DFT results

## monoclinic PbSi7 [No. 6]
GFN1-xTB (tight binding) results
V/N: 24.1 Å^3/atom

## B11 TiAg [P4/nmm]
PET-MAD-S 1.6 (machine-learned potential) results
V/N: 17.2 Å^3/atom
experiment: TiAg (P4/mmm): volume = 17.17 Å³/atom (diffraction)

## rhombohedral MoHfCN [No. 160]
PBE results
V/N: 11.2 Å^3/atom

## tetragonal NiPtFeMn [No. 99]
PET-OMat-S (machine-learned potential) results
V/N: 13.1 Å^3/atom

## rhombohedral HfCe [No. 166]
PET-OMat-S (machine-learned potential) results
V/N: 25.0 Å^3/atom

## trigonal Hf4S5SeTe2 [No. 156], at 2 GPa
PBE+D3(BJ) results
V/N: 22.4 Å^3/atom

## cubic Cr4MgCoO8 [No. 216]
PBEsol results
remark: not the ground state
V/N: 10.2 Å^3/atom

## orthorhombic AlAuF4 [No. 65]
r2SCAN+D3(BJ) results
V/N: 13.8 Å^3/atom

## WZ InP
revPBE+D3(BJ) results
V/N: 25.2 Å^3/atom
experiment: InP (F-43m): volume = 25.41 Å³/atom (diffraction)

## orthorhombic Mo2WN3 [No. 36], at 7.5 GPa
r2SCAN results
V/N: 9.9 Å^3/atom

## Mo6PtAl [P-4m2], +3% uniaxial strain along [100]
EAM (force field) results
V/N: 16.5 Å^3/atom

## hexagonal Al3CoEu8 [No. 186]
PBE+U results
V/N: 32.7 Å^3/atom

## orthorhombic TaZrC2 [No. 25], +1% biaxial strain in the (010) plane
PBE results
V/N: 12.8 Å^3/atom

## cubic VNaKF6 [No. 216]
PBE results
V/N: 16.4 Å^3/atom

## orthorhombic WTiO4 [No. 65], -1.2% biaxial strain in the (001) plane
PBE results
V/N: 10.9 Å^3/atom

## orthorhombic SnSi2O6 [No. 21]
LDA results
V/N: 15.8 Å^3/atom

## tetragonal VTaS5 [No. 107]
PET-MAD-S 1.6 (machine-learned potential) results
V/N: 31.6 Å^3/atom

## tetragonal Mn2K2RbF7 [No. 139], +1% biaxial strain in the (001) plane
r2SCAN results
remark: not the ground state
V/N: 16.1 Å^3/atom

## triclinic AlScB2N4 [No. 1], P1 order with 56% unlike pairs
PBEsol results
remark: doubtful: the cells may differ in a second way, such as a distortion that only some of them made, so their differences needn't come from the stated change
V/N: 10.8 Å^3/atom

## trigonal PbSiP2 [No. 156], +0.8% biaxial strain in the (0001) plane
SevenNet-l3i5+D3(BJ) (machine-learned potential) results
V/N: 24.9 Å^3/atom

## GaAlN2 [P3m1]
PBE results
V/N: 11.2 Å^3/atom

## cubic Cs2ClBr [No. 225]
PBEsol results
V/N: 36.2 Å^3/atom

## rhombohedral GeSi4 [No. 160]
r2SCAN+rVV10 results
V/N: 20.5 Å^3/atom

## monoclinic TaLuO4 [No. 13]
MACE-MPA-0 (machine-learned potential) results
remark: doubtful: this method may have relaxed the cell to another structure than the given one
V/N: 12.6 Å^3/atom
experiment: volume = 11.92 Å³/atom (diffraction)